Computed values

GaB<sub>3</sub>Sb<sub>2</sub>P<sub>2</sub> (space group Cmm2) by MACE-MPA-0 (machine-learned potential) (remark: doubtful: it relaxed to a cell whose proportions differ from the given one's by over 8%) → longitudinal speed of sound in a polycrystal 5.506 km/s, transverse speed of sound in a polycrystal 2.712 km/s, elastic Debye temperature 354.2 K
Pb<sub>3</sub>Sn<sub>9</sub>O<sub>16</sub> (space group C222) by r²SCAN → longitudinal speed of sound in a polycrystal 3.484 km/s, transverse speed of sound in a polycrystal 1.662 km/s, elastic Debye temperature 213.8 K
AlNiMnSi (space group F-43m) by MACE-MPA-0 (machine-learned potential) → longitudinal speed of sound in a polycrystal 6.071 km/s, transverse speed of sound in a polycrystal 3.187 km/s, elastic Debye temperature 470.9 K
TlMg<sub>2</sub>Ba (space group Fm-3m) by PET-OMat-S (machine-learned potential) → longitudinal speed of sound in a polycrystal 2.451 km/s, transverse speed of sound in a polycrystal 1.200 km/s, elastic Debye temperature 129.1 K
PtPdSi (space group I-4m2) by MACE-MPA-0 (machine-learned potential) (remark: doubtful) → longitudinal speed of sound in a polycrystal 4.442 km/s, transverse speed of sound in a polycrystal 2.045 km/s, elastic Debye temperature 274.4 K
rock-salt InN (space group Fm-3m) by r²SCAN → longitudinal speed of sound in a polycrystal 6.245 km/s, transverse speed of sound in a polycrystal 3.571 km/s, elastic Debye temperature 507.5 K; vs experiment: InN (P63mc): Debye temperature = 660 K (calorimetric, fit over narrow temperature range, heat capacity Debye fit)
cubic perovskite barium stannate by MACE-MPA-0+D3(BJ) (machine-learned potential) → longitudinal speed of sound in a polycrystal 6.050 km/s, transverse speed of sound in a polycrystal 3.530 km/s, elastic Debye temperature 479.4 K; vs experiment: longitudinal speed of sound = 6.373 km/s (polycrystal, 95% dense, ultrasonic pulse-echo), transverse speed of sound = 3.814 km/s (polycrystal, 95% dense, ultrasonic pulse-echo), Debye temperature = 497 K (cubic, single crystal, calorimetric)
AlIn3SbAs3 (space group R3m) by PBEsol → longitudinal speed of sound in a polycrystal 4.043 km/s, transverse speed of sound in a polycrystal 2.160 km/s, elastic Debye temperature 235.7 K
Al<sub>2</sub>GaLuO<sub>6</sub> (space group R3) by LDA → longitudinal speed of sound in a polycrystal 7.124 km/s, transverse speed of sound in a polycrystal 3.814 km/s, elastic Debye temperature 594.8 K
GaAl5As3P3 (space group Pmm2) by GFN1-xTB (tight binding) → longitudinal speed of sound in a polycrystal 5.818 km/s, transverse speed of sound in a polycrystal 3.164 km/s, elastic Debye temperature 377.0 K
ZnMg<sub>2</sub>CdS<sub>2</sub>Se<sub>2</sub> (space group Cmm2) by PBEsol → longitudinal speed of sound in a polycrystal 4.611 km/s, transverse speed of sound in a polycrystal 2.199 km/s, elastic Debye temperature 255.8 K
Al<sub>3</sub>GaSbAs<sub>3</sub> (space group Pm) by PET-MAD-S 1.6 (machine-learned potential) → longitudinal speed of sound in a polycrystal 5.139 km/s, transverse speed of sound in a polycrystal 2.925 km/s, elastic Debye temperature 333.3 K
AgCu<sub>3</sub>Cl<sub>4</sub> (space group P-43m) by revPBE → longitudinal speed of sound in a polycrystal 3.416 km/s, transverse speed of sound in a polycrystal 0.993 km/s, elastic Debye temperature 119.0 K
La2HfZrO7 (space group Imma) by PBE → longitudinal speed of sound in a polycrystal 6.298 km/s, transverse speed of sound in a polycrystal 3.522 km/s, elastic Debye temperature 478.8 K
diamond (carbon) by PBE → longitudinal speed of sound in a polycrystal 17.95 km/s, transverse speed of sound in a polycrystal 12.18 km/s, elastic Debye temperature 2217 K; vs experiment: longitudinal speed of sound = 18.3 km/s (diamond, average longitudinal velocity), transverse speed of sound = 12.3 km/s (diamond), Debye temperature = 1860 K (diamond)
half-Heusler SnAuSc by r²SCAN → longitudinal speed of sound in a polycrystal 4.362 km/s, transverse speed of sound in a polycrystal 2.401 km/s, elastic Debye temperature 282.2 K
zinc-blende gallium arsenide (space group F-43m) by PBE+D3(BJ) → longitudinal speed of sound in a polycrystal 4.829 km/s, transverse speed of sound in a polycrystal 2.794 km/s, elastic Debye temperature 324.0 K; vs experiment: longitudinal speed of sound = 5150 m/s, transverse speed of sound = 3.35 km/s (300 K), Debye temperature = 360 K (zinc blende, calorimetric)
AlGa<sub>2</sub>InSb<sub>3</sub>As (space group Cm) by SevenNet-l3i5 (machine-learned potential) → longitudinal speed of sound in a polycrystal 3.615 km/s, transverse speed of sound in a polycrystal 1.897 km/s, elastic Debye temperature 203.8 K
Ga<sub>4</sub>As<sub>2</sub>BrCl (space group Pm) by PBEsol → longitudinal speed of sound in a polycrystal 3.122 km/s, transverse speed of sound in a polycrystal 1.525 km/s, elastic Debye temperature 169.9 K
Al<sub>3</sub>GaPSbAs<sub>2</sub> (space group Pm) by PET-OMAD-S (machine-learned potential) → longitudinal speed of sound in a polycrystal 5.238 km/s, transverse speed of sound in a polycrystal 2.914 km/s, elastic Debye temperature 336.9 K
spinel MgY<sub>2</sub>S<sub>4</sub> by PBEsol → longitudinal speed of sound in a polycrystal 5.473 km/s, transverse speed of sound in a polycrystal 2.677 km/s, elastic Debye temperature 310.0 K
InAl<sub>3</sub>N<sub>4</sub> (space group P-43m) by PBE → longitudinal speed of sound in a polycrystal 8.271 km/s, transverse speed of sound in a polycrystal 4.677 km/s, elastic Debye temperature 679.6 K
NiPtCo (space group I4mm) by PBEsol → longitudinal speed of sound in a polycrystal 5.283 km/s, transverse speed of sound in a polycrystal 2.833 km/s, elastic Debye temperature 410.1 K
Ga<sub>5</sub>P<sub>2</sub>As<sub>3</sub> (space group Imm2) by PBEsol → longitudinal speed of sound in a polycrystal 5.318 km/s, transverse speed of sound in a polycrystal 3.107 km/s, elastic Debye temperature 368.4 K